Computed values

SiOS (Pm) was studied in DFT-r2SCAN, where its mean atomic volume equals 20.4 Å^3/atom.

Within DFT-r2SCAN, CrFeLi₂S₄ (P2/m) is found to have a mass density of 3.25 g/cc and a crystal binding energy relative to isolated atoms of 3.96 eV/atom.

Within HSE06+D3, AlBi₂ClS₄ (C2/m) is found to have a magnetic moment of 0.00 μB/atom.

Within DFT-HSE06, Al2HfO4Cl2 (I4/mmm) is found to have a calculated minimum direct energy gap of 3.57 eV.

F₆Fe₂He (Fm3̄m) was studied in r2SCAN+U, where its mean atomic volume equals 12.8 Å^3/atom.

Within DFT-r2SCAN, zinc manganite (I4₁/a) is found to have a magnetic moment of 0.00 μB/atom.

cobalt mercury selenocyanate (I4̄) was studied in DFT-r2SCAN, where its E_f equals 0.24 eV/atom.

sodium gallium hydride (Cmcm) was studied in DFT-r2SCAN, where its shear modulus G equals 8 GPa and its tensile modulus equals 19 GPa.

Within DFT-HSE06, 2H-silver gallium oxide is found to have a calculated minimum direct energy gap of 3.45 eV, a mass density of 7.23 g/cc and an energy above the convex hull of competing phases of -36 meV per atom. When AgGaO2 (β, cristobalite structure, Pna21) is measured, the band gap is 2.18 eV.

F₂LiNa (I4₁/amd) was studied in DFT-HSE06, where its calculated electronic band gap equals 9.59 eV.

CoF₆Pb (R3̄) was studied in r2SCAN+U, where its mass density equals 5.67 g/cc and its energy above the convex hull of competing phases equals 17 meV per atom.

Within r2SCAN+rVV10, CaCl₁₄Cs₂SrTh₂ (Cmcm) is found to have a mass density of 3.88 g/cc and a crystal binding energy relative to isolated atoms of 4.46 eV/atom.

CoI₂O₃Sr₃ (P6̄m2) was studied in r2SCAN+U (remark: the magnetic order is undecided), where its magnetic moment equals 0.33 μB/atom.

CsCl-type GdMg was studied in DFT-PBE, where its largest atomic magnetic moment equals 7.20 μB, its J_s equals 1.57 T, its Fermi-level spin polarization magnitude equals 8 % and its energy of the lowest non-ferromagnetic order relative to the ferromagnetic state equals 0.0 meV per magnetic atom. In the lab, it shows a net moment of 2.5 μB/atom (roughly, the net moment of a canted state, at a low temperature, by magnetisation measurements).

Within DFT-r2SCAN, N₆S₄U₅ (I4/mmm) is found to have an E_f of -1.70 eV/atom.

BaCu2O4 (I41/a) was studied in DFT-r2SCAN, where its magnetic moment equals 0.00 μB/atom.